First-principles data

BiSnPS6 (R3), +1.5% biaxial strain in the (0001) plane | r2SCAN+D3(BJ) | cell length a: 6.345 Å | lattice parameter c: 17.09 Å | density: 4.606 g/cm3 | ⟨d_NN⟩: 2.357 Å | d_min(S–first shell): 2.244 Å | distance from sulfur to the furthest atom in its first coordination sphere: 2.286 Å
C14H14Cl2N2O4Pt (C2/c) | HSE06+D3 | cell length a: 13.32 Å | b-axis length: 8.215 Å | lattice parameter c: 14.86 Å | density: 2.223 g/cm3 | ⟨d_NN⟩: 1.232 Å | conventional-cell β: 96.79 °; vs experimental value: a = 13.056, b = 8.203, c = 15.312 Å (single crystal, 150 K, single-crystal X-ray diffraction, on the paper's own axes)
AlC2RuZr4 (No. 187) | r2SCAN meta-GGA | cell length a: 3.282 Å | lattice parameter c: 14.13 Å | density: 6.510 g/cm3 | ⟨d_NN⟩: 2.452 Å | d_min(Ru–first shell): 2.791 Å | distance from ruthenium to the furthest atom in its first coordination sphere: 2.791 Å
Y2Mn2Ga2B (C2/m) | r2SCAN meta-GGA | cell length a: 10.43 Å | b-axis length: 3.754 Å | lattice parameter c: 7.097 Å | density: 6.239 g/cm3 | ⟨d_NN⟩: 2.287 Å | conventional-cell β: 123.0 °
NO3Zr6 (No. 146) | r2SCAN meta-GGA | cell length a: 5.631 Å | lattice parameter c: 15.74 Å | density: 7.021 g/cm3 | ⟨d_NN⟩: 2.257 Å
HfZr2S3Te3 (Cm), -2.4% biaxial strain in the (001) plane | r2SCAN+D3(BJ) | cell length a: 19.24 Å | b-axis length: 3.695 Å | lattice parameter c: 6.623 Å | density: 5.957 g/cm3 | ⟨d_NN⟩: 2.631 Å | d_min(S–first shell): 2.473 Å
V4W5 (No. 12) | r2SCAN meta-GGA | cell length a: 9.322 Å | b-axis length: 4.343 Å | lattice parameter c: 8.021 Å | density: 14.09 g/cm3 | ⟨d_NN⟩: 2.659 Å | conventional-cell β: 125.4 °
Fe4Ni2InGa (P-4m2) | DFT (PBEsol) | cell length a: 4.059 Å | lattice parameter c: 5.910 Å | density: 8.959 g/cm3 | ⟨d_NN⟩: 2.483 Å
Co6TaTi (No. 25), +1% biaxial strain parallel to (001) | DFT (PBEsol) | cell length a: 4.097 Å | b-axis length: 5.082 Å | lattice parameter c: 4.468 Å | density: 10.40 g/cm3 | ⟨d_NN⟩: 2.454 Å | d_min(Ti–first shell): 2.503 Å
Ca2IrO6Ru (No. 12) | r2SCAN meta-GGA | cell length a: 9.809 Å | b-axis length: 3.160 Å | lattice parameter c: 7.309 Å | density: 6.882 g/cm3 | ⟨d_NN⟩: 2.069 Å | conventional-cell β: 90.05 °
C2Sc3 (No. 166) | r2SCAN meta-GGA | cell length a: 3.368 Å | lattice parameter c: 25.79 Å | density: 3.124 g/cm3 | ⟨d_NN⟩: 2.246 Å | d_min(C–first shell): 2.200 Å | distance from carbon to the furthest atom in its first coordination sphere: 2.430 Å
GaMgZn2 (No. 51) | r2SCAN meta-GGA | cell length a: 4.037 Å | b-axis length: 4.025 Å | lattice parameter c: 8.071 Å | density: 5.694 g/cm3 | ⟨d_NN⟩: 2.734 Å | d_min(Mg–first shell): 2.833 Å